Computed values

B3LYP gives Cu2CdGeTe4 in I-42m a calculated band gap of 0.94 eV.
rev-vdW-DF2 gives ReW2S2Se4 in P3m1 a calculated band gap of 0.00 eV.
DFT-LDA gives the tin bismuth selenide Sn3Bi2Se6 in P-31m (remark: doubtful: the cell's symmetry or starting geometry may have kept it from a lower structure) a calculated band gap of 0.00 eV.
evGW0@PBEsol predicts that CSe in Pnma (at 0.5 gigapascals) has a calculated band gap of 5.03 eV.
DFT (PBEsol) predicts that CuRuTi2 in P4/mmm has a calculated band gap of 0.00 eV.
DFT-LDA predicts that the indium silicide In2Si5 in R-3m has a calculated band gap of 0.00 eV.
PBE0 predicts that P2S3 in P21/c has a calculated band gap of 3.90 eV.
PBEsol+DMFT gives the chromium indium phosphide Cr6InP in Pm-3 (at the lattice parameters of Cr6AlP) a calculated band gap of 0.00 eV.
DFT-LDA gives B2SbAs in Cm (+3% [100] uniaxial strain) a calculated band gap of 0.47 eV.
DD-RSH-CAM gives Pb2YSbO6 in Fm-3m a calculated band gap of 4.44 eV.
HISS predicts that Heusler MnCo2Ge ((111) biaxial strain, ε∥ = +2%, ε⊥ = 0) has a calculated band gap of 0.00 eV. In experiments on unstrained MnCo2Ge (L21 Heusler, Fm-3m), the band gap is 0 eV (metallic, no gap).
DSH predicts that Pb2HgO2Cl2 in C2/m (+1.2% (010) biaxial strain) has a calculated band gap of 3.90 eV.
WC gives Zn6SSe2Te3 in Pm (+3% (001) biaxial strain) a calculated band gap of 0.85 eV.
DSH gives C12H14N4O6Zn in P-1 a calculated band gap of 6.19 eV.
HSE06 hybrid DFT predicts that HgIn4P4Te in R3m has a calculated band gap of 0.34 eV.
PBE0 predicts that NbSCl2 in C2 has a calculated band gap of 2.51 eV.